2H-SiC (P63mc) was studied in GW (G₀W₀@PBE), where its theoretical smallest direct gap equals 4.987 eV. Experimentally, SiC (3C, F-43m) has a smallest direct gap of 5.8 eV (X5v-X1c critical point transition, assigned with band calculation, reflectivity).
Within DFT-LDA, KLiBi2O6 (R3) is found to have a theoretical smallest direct gap of 0.333 eV.
Within WC, sphalerite ZnTe is found to have a theoretical smallest direct gap of 0.940 eV. As measured, it has a band gap of 2.26 eV.
Ti2N2O (Cmc21) was studied in r2SCANh, where its theoretical smallest direct gap equals 3.211 eV.
HfZrO4 (Pc) (at 7.5 GPa) was studied in GGA-PBE, where its theoretical smallest direct gap equals 4.076 eV.
Within HSE, an ultrathin sheet of HfSnS2Se2 (uniaxial strain of +2% in the sheet plane, transverse to the shortest primitive vector) is found to have a theoretical smallest direct gap of 1.224 eV.
MgSiSb2 (Pna21) was studied in r²SCAN, where its theoretical smallest direct gap equals 1.276 eV.
Within PBE0, B5P3As2 (R3m) (+2% biaxial strain in the (0001) plane) is found to have a theoretical smallest direct gap of 4.107 eV.